Computed values

Au (gold) [Im-3m] by PET-OMat-S (machine-learned potential) → cell volume per atom 18.0 Å³ per atom [observed: Au (Fm-3m): volume = 16.96 Å³/atom (diffraction)]
Ag4TeO5 [P-1], biaxially strained by +2% in the (010) plane, cell otherwise fixed by revPBE+D3(BJ) → computed E_g 0.00 eV
Cs2MgH2F2 [I4/mmm], +3% axial strain along [001] at fixed cross-section by GGA-PBEsol → strain energy 0.972 meV per atom, tension-positive uniaxial stress 0.763 GPa
BAs [P63/mmc], +1.5% uniaxial strain along [11-20] by rev-vdW-DF2 → cell volume per atom 18.7 Å³ per atom [observed: unstrained BAs (F-43m): volume = 13.63 Å³/atom (diffraction)]
Rb3MnCu2F9 [P4/mmm] by PBE+U → cell volume per atom 14.8 Å³ per atom
monoclinic ZrO2 [P21/c] by GGA-PBE (remark: doubtful) → hole eff. mass (directional harmonic avg.) 2.570 mₑ
perovskite Ti3AlN by PET-MAD-S 1.6 (machine-learned potential) → cell volume per atom 14.0 Å³ per atom
W3MoSe6Te2 [Pm] by HSEsol → computed direct band gap 1.448 eV